HSE06 hybrid DFT predicts that BaBe₂(PO₄)₂ [P3̄m1] has a calculated least direct gap of 6.85 eV.
HSE06 hybrid DFT gives Be₂PN₃ [Cmc2₁] a calculated least direct gap of 6.48 eV.
HSE06 hybrid DFT predicts that Mg2CdSe3 [Cc] has a calculated least direct gap of 2.85 eV.
HSE06 hybrid DFT predicts that half-Heusler TiNiSn [F-43m] has a calculated least direct gap of 1.59 eV.
HSE06 hybrid DFT predicts that Cs₂CdSnTe₄ [I4̄2m] has a calculated least direct gap of 2.10 eV.
r2SCAN meta-GGA gives LiScO₂ [P6₃/mmc] a calculated least direct gap of 3.68 eV.
HSE06 hybrid DFT predicts that Rb₂AsS₃ [C2/m] has a calculated least direct gap of 2.95 eV and a calculated band gap with spin-orbit coupling of 2.90 eV.
HSE06 hybrid DFT gives CsLiCd₃O₄ [Cm] a calculated least direct gap of 2.28 eV and a calculated band gap with spin-orbit coupling of 2.28 eV.
HSE06 hybrid DFT gives MgGa2Se4 [I-4] a calculated least direct gap of 2.91 eV and a calculated band gap with spin-orbit coupling of 2.77 eV. Experiment gives it a band gap of 2.96 eV (defect chalcopyrite-like, tetragonal, powder, 300 K, UV-Vis-NIR diffuse reflectance).
r2SCAN meta-GGA gives Ni₄Ta₂O₉ [Pbcn] a calculated least direct gap of 2.29 eV.
HSE06 hybrid DFT predicts that K-phase YSiO2N [C2/c] has a calculated least direct gap of 5.78 eV and a calculated band gap with spin-orbit coupling of 5.77 eV.
HSE06 hybrid DFT predicts that PdP₂ [C2/c] has a calculated least direct gap of 1.39 eV.